Computed values

| Crystal | Space group | Case | Method | Result | lab value |
|---|---|---|---|---|---|
| ordered Ta₀.₂₅Nb₀.₇₅ | Fm3̄m, No. 225 | - | DFT-PBEsol | bulk modulus 188 GPa | - |
| MoC | F4̄3m, No. 216 | (110) surface, film thickness 8.2 Å | DFT-PBE | density of states within about 0.2 eV of the Fermi level 0.607 states/eV per atom | - |
| LaIrGe3 | I4mm | Ga substituting for Ge (4-fold site), 16.7% Ga | DFT-PBE | density of states within about 0.4 eV of the Fermi level 0.335 states/eV per atom | - |
| alpha-PbO2-type TiO₂ | - | (010) surface, film thickness 5.6 Å | DFT-PBE | surface energy 0.76 J/m² | TiO2 (rutile, P42/mnm): mean surface energy 2.2 J/m² (surface enthalpy) |
| Si3As3N | P63/m | (0001) surface, 3.8 Å film | DFT-r2SCAN | ionization energy 6.02 eV | - |
| In2SeS | Pmn21 | (100) surface, 6.1 Å film | DFT (LDA) | electron affinity 5.01 eV | - |
| NbAs | I4₁md, No. 109 | Ta_Nb defect, 1-in-18 replacement | DFT-PBEsol | lattice constant a 3.440 Å; lattice constant c 11.59 Å; mean distance from the doped site to its 6 nearest neighbours 2.608 Å; change in volume per atom -0.022 % | - |
| theta-Al₂O₃ | C2/m, No. 12 | (100) surface, film thickness 11.5 Å | DFT-PBE | electron affinity 2.56 eV | Al2O3 (amorphous): electron affinity 3 eV |
| TaMoS₂Se₂ | P3m1, No. 156 | Sb_Se defect (next to 3 Mo), 1-in-8 replacement | PBE+D3(BJ) | substitution energy 1.77 eV | - |
| Ge₄SSeTe₂ | Pm, No. 6 | 2D sheet, 1 monolayer | HSE06@PBE | ionization energy 4.34 eV | - |
| CaAg | Cmcm | - | DFT-r2SCAN | formation energy -0.31 eV per atom | formation enthalpy -56 kJ/mol (by solution calorimetry) |
| YSc₂In₃N₆ | Cm, No. 8 | - | DFT-PBE | lattice constant a 17.02 Å; lattice constant b 3.328 Å; lattice constant c 5.761 Å | - |